PBE+U predicts that K2FeS2O6 [No. 12] has a volume per atom of 15 Å3/atom. r2SCAN+rVV10 predicts that AlB5N4As2 [P3m1] has a crystal density of 3.622 g/cc, a mean NN distance of 1.760 Å, an a-axis length of 2.699 Å, a c-axis length of 20.85 Å and a mean distance d_avg of the 3 nearest atoms from the As site of 2.120 Å. LDA predicts that PtAs2 [No. 15] has a volume per atom of 19 Å3/atom. In the lab, PtAs2 (Pa-3) shows a volume of 17.70 Å³/atom (diffraction). LDA gives Co2B [No. 140] a calculated E_gap of 0.0 eV. As measured, it has a band gap of 0 eV (a metal, no gap). r2SCAN+D3(BJ) predicts that CsKTeCl6 [No. 216] ((111) biaxial strain, ε = +4.5%) (remark: doubtful) has an electron effective mass m* of 0.77 m0. HSE06@PBE gives InTe [No. 194] ((0001) biaxial strain, ε = -3.6%) a calculated minimum direct energy gap of 1.554 eV. Experiment gives InTe (P63/mmc) a band gap of 1.8 eV (film, 2 layers, scanning tunnelling spectroscopy). MACE-MPA-0 (machine-learned potential) predicts that RbFeCl3 [No. 194] (+2% equibiaxial strain in (0001), other strain components zero) has a total energy per atom referenced to zero strain of 2.068 meV atom⁻¹ and an average in-plane normal stress (+ tensile, − compressive) of 0.555 GPa. LDA gives CrWCuGa [No. 99] (under 12 GPa) a D(E) averaged from about 0.4 eV below to about 0.4 eV above EF of 0.703 states/eV per atom and a maximum atom-resolved spin moment of 1.314 μ_B. PBE gives wurtzite MgS (remark: without LO-TO splitting) a highest-frequency Γ mode without LO–TO splitting of 328 cm^-1. Experiment gives MgS (Fm-3m) a highest zone-centre phonon of 240 cm⁻¹ (infrared spectroscopy). r²SCAN gives AuAg9InSn [No. 6] a calculated E_gap of 0.0 eV. PBE gives Sr2HfNbO6 [No. 123] (remark: doubtful: it includes the strain energy of another functional's geometry) a formation energy from the elements of -3.1 eV/atom. PBE predicts that HfZrNb2O8 [P-4m2] (+3% biaxial strain in the (001) plane) has a calculated E_gap of 0.0 eV. PET-MAD-S 1.6 (machine-learned potential) predicts that rhombohedral Sb ((0001) biaxial strain, ε = +0.75%) has a lowest zone-center optical phonon frequency (negative if imaginary) of 117.8 cm^-1. MACE-MPA-0 (machine-learned potential) predicts that Mg2TiGeO6 [R3] has an isotropic shear modulus μ (Hill approximation) of 82.34 GPa, a VRH Young's modulus of 210.4 GPa, an elastic modulus C11 of 311.5 GPa, an elastic modulus C12 of 128.8 GPa, an elastic modulus C13 of 76.36 GPa and an elastic modulus C33 of 252.3 GPa. PBEsol predicts that L10 NiCu [No. 123] has a lowest zone-center optical phonon frequency (negative if imaginary) of 202.5 cm^-1. WC gives a nanosheet of BiSbSe3 (remark: doubtful) an electron affinity of 5.3 eV.